First-principles data

## tetragonal magnesium tin sulfide (Mg3SnS4) (space group No. 123)
PBEsol results
remark: without LO-TO splitting
ω_max(Γ): 304 cm^-1

## NaCa2BiO (space group P4/mmm)
PET-OMAD-S+D3(BJ) (machine-learned potential) results
remark: without LO-TO splitting
ω_max(Γ): 363 cm^-1

## monoclinic Ba4Mg2Sb3As (space group No. 8)
mBEEF results
harmonic mean of the directional hole effective masses: 0.445 m_e

## tetragonal lithium aluminum selenide (LiAlSe2) (space group No. 122)
evGW0@r2SCAN results
computed direct band gap: 4.759 eV
measured: LiAlSe2 (Pna21): band gap 3.6 eV (powder, optical band gap)

## monoclinic Ni2BiPO7 (space group No. 8), on the lattice of Ni2VPO7
MACE-MPA-0 (machine-learned potential) results
frequency of the lowest Γ-point optical mode (negative values denote imaginary frequencies): 34.39 cm^-1

## triclinic In2GaAlSb2P2 (space group No. 1)
PBEsol+D3(BJ) results
harmonic mean of the directional hole effective masses: 0.099 m_e

## tetragonal scandium gold nickel boride (ScAu2NiB) (space group No. 123)
HSE06 results
density of states N(E) averaged over approximately EF ± 0.2 eV: 0.378 states/eV per atom

## SrIrNiP2 (space group I-4m2), on the lattice of CaIrNiP2
PBEsol+DMFT results
highest long-lived on-site d-electron moment in the paramagnetic (PM) phase: 0.126 Bohr magnetons
highest instantaneous on-site magnetic moment of the d electrons: 0.971 Bohr magnetons
quasiparticle mass enhancement 1/Z: 1.155

## monoclinic intermetallic NbPd2 (space group No. 12)
mBEEF results
density of states N(E) averaged over approximately EF ± 0.4 eV: 0.603 states/eV per atom

## TiRh2 (space group Cmmm), +1% biaxial strain in the (001) plane, other dimensions held
HSE06 results
remark: without LO-TO splitting
ω_max(Γ): 278 cm^-1

## Co2FeAl (space group Fm-3m)
HISS results
frequency of the lowest Γ-point optical mode (negative values denote imaginary frequencies): 235.3 cm^-1

## hexagonal barium calcium telluride (BaCaTe2) (space group No. 194)
PET-MAD-S 1.6+D3(BJ) (machine-learned potential) results
average κL at room temperature: 3.294 W/mK
κ_lat ⊥ c at room temperature: 2.969 W/mK
c-axis κ_lat at room temperature: 3.944 W/mK
κl,avg (300 K, no isotope scattering): 3.358 W/mK

## InGa5Sb5As (space group P3m1)
PET-OMat-S+D3(BJ) (machine-learned potential) results
volume per atom: 28.8 Å^3/atom

## MgMoNi2C (space group P4/mmm)
r2SCAN results
frequency of the lowest Γ-point optical mode (negative values denote imaginary frequencies): 113.2 cm^-1

## rhombohedral In3Al2N4As (space group No. 160)
HSE06 results
E_f: -0.25 eV atom⁻¹

## cubic lithium rhodium germanide (LiRh2Ge) (space group No. 225)
PBEsol results
electron-phonon mass enhancement parameter λ: 0.118
electron mean free path at room temperature: 32.55 nm

## tetragonal Na2GeN2 (space group No. 139)
r2SCAN results
frequency of the lowest Γ-point optical mode (negative values denote imaginary frequencies): 103.3 cm^-1

## tetragonal CdZn2SSe2 (space group No. 119)
PBEsol results
Debye temperature from elastic wave velocities: 250.5 K

## AgSn3 (space group R-3m)
OFR2 results
density of states N(E) averaged over approximately EF ± 0.2 eV: 0.509 states/eV per atom
mean Fermi speed: 10.30 10⁵ m/s

## orthorhombic intermetallic Ti3Ru (space group No. 71)
HSE06 results
volume per atom: 15.6 Å^3/atom

## TiIrCoGe (space group I-4m2)
HSE06 results
E_f: -0.60 eV atom⁻¹

## tetragonal scheelite BiVO4, +1% biaxial strain in the (001) plane
SG4 results
volume per atom: 12.7 Å^3/atom
measured: unstrained BiVO4 (Pbcn): volume 13.46 Å³/atom (diffraction)

## monoclinic silver gold sulfide (AgAuS2) (space group No. 12)
HISS results
computed band gap: 1.53 eV

## famatinite Cu3SbS4 (space group I-42m)
LDA results
remark: doubtful: it includes the strain energy of another functional's geometry
E_f: -0.33 eV atom⁻¹
measured: formation enthalpy -248 kJ/mol (powder, 298 K, EMF)